Computed values

hexagonal TiCo3B2 (P6/mmm)
functional: r2SCAN
volume: 9.6 Å³/atom

hexagonal BeAl2C2 (P63/mmc)
functional: PBE
volume: 10.3 Å³/atom

VO (P63/mmc)
functional: r2SCAN
volume: 10.6 Å³/atom
experiment: VO (Fm-3m): volume 8.74 Å³/atom (diffraction)

rhombohedral AgIrO2 (R-3m)
functional: vdW-DF3-opt2
volume: 13.4 Å³/atom

hexagonal ThPtSn (P63mc)
functional: r2SCAN
volume: 24.5 Å³/atom

orthorhombic Ag2BaSiSe4 (I222)
functional: HSE06
volume: 26.5 Å³/atom

trigonal KCu3S2 (P-3m1)
functional: PBE
volume: 24.7 Å³/atom
experiment: KCu3S2 (C2/m): volume 18.23 Å³/atom (diffraction)

orthorhombic CaZnAs2 (Imm2)
functional: r²SCAN+rVV10
volume: 20.7 Å³/atom

Sb2Te2Se (R3m)
functional: r²SCAN+D4
volume: 31.0 Å³/atom
experiment: Sb2Te2Se (R-3m): volume 30.32 Å³/atom (302 K, diffraction)

NaLaNiRuO6 (Pc)
functional: r²SCAN+U
volume: 11.6 Å³/atom

AgMoF8 (P21)
functional: r²SCAN+U
volume: 16.6 Å³/atom

orthorhombic CsCuHfSe3 (Cmcm)
functional: PBE
volume: 27.3 Å³/atom